When a (110) slab of TiIr2In (space group P4/mmm) (8.4 Å thin film) is calculated with DFT (r2SCAN), the surface energy is 1.94 J/m2. When a lead atom occupying an aluminum lattice site (site 2 of 5) in GaAl5As4Sb2 (space group P3m1) (on 1 of 20 sublattice sites) is calculated with DFT (r2SCAN), the lattice constant a is 4.152 Å, the lattice constant c is 20.45 Å, the mean distance from the doped site to its 4 nearest neighbours is 2.752 Å and the change in volume per atom is 1.770 %. We ran DFT (r2SCAN) on a bismuth atom occupying a tellurium lattice site (site 4 of 6) in BeHg2Te3 (space group P3m1) (on 1 of 24 sublattice sites) and found that its lattice constant a is 4.412 Å, its lattice constant c is 22.16 Å, its mean distance from the doped site to its nearest neighbour is 2.490 Å and its change in volume per atom is 0.046 %. When Au6AgBi5In4 (space group Fmmm) is calculated with HISS, the volume is 23.2 Å³/atom. We ran hybrid DFT (HSE06) on Ru2CuAl3 (space group P4/nmm) (remark: doubtful: it includes the strain energy of another functional's geometry) and found that its formation energy is -0.71 eV/atom. When an arsenic atom occupying an oxygen lattice site in zincblende zinc(II) oxide (on 1 of 16 sublattice sites) is calculated with BLYP+D3 (remark: doubtful), the substitution energy is 5.06 eV. When a (100) slab of Pt4Ni3Ga (space group I4/mmm) (5.8 Å thin film) is calculated with HSE12s (remark: doubtful: the cells may be in different spin or electronic states, so their differences needn't come from the stated change), the density of states within about 0.2 eV of the Fermi level is 0.190 states/eV per atom, the spin polarisation near the Fermi level is -8.60 % and the largest spin moment on one atom is 1.740 μB. When LaAg2Al2 (space group Cmme) is calculated with DFT (PBEsol), the density of states within about 0.4 eV of the Fermi level is 0.607 states/eV per atom. We ran optB88-vdW on a cadmium atom occupying a tin lattice site in Nb6FeSn2 (space group P31m) (on 1 of 6 sublattice sites) and found that its density of states within about 0.4 eV of the Fermi level is 0.879 states/eV per atom. When Rh4Co (space group I4/m) is calculated with DFT (r2SCAN), the formation energy is 0.03 eV/atom. When a neutral Zn-on-Ge antisite in Ag2ZnGeTe4 (space group I-42m) (32-atom cell) is calculated with DFT-LDA, the density of states within about 0.4 eV of the Fermi level is 0.367 states/eV per atom. Experiment gives UPb2TeO8 (P21/c) a volume of 14.77 Å³/atom (296 K, diffraction). We ran DFT (r2SCAN) on UPb2TeO8 (space group P2_1/c) and found that its volume is 14.9 Å³/atom. We ran DFT (PBEsol) on ScPtO4 (space group P-1) and found that its volume is 12.0 Å³/atom. When FeRu3Zn12 (space group Amm2) is calculated with HSE12s, the net magnetic moment is 0.32 μB/atom. When the (10-10) surface of RuB (space group P63/mmc) (4.9 Å film) is calculated with DFT (PBEsol), the calculated band gap is 0.00 eV. We ran HSEsol on a neutral Au vacancy (4-fold site) in Ba2PdAu3Zn4 (space group P-4m2) (30-atom cell) and found that its density of states within about 0.4 eV of the Fermi level is 0.399 states/eV per atom.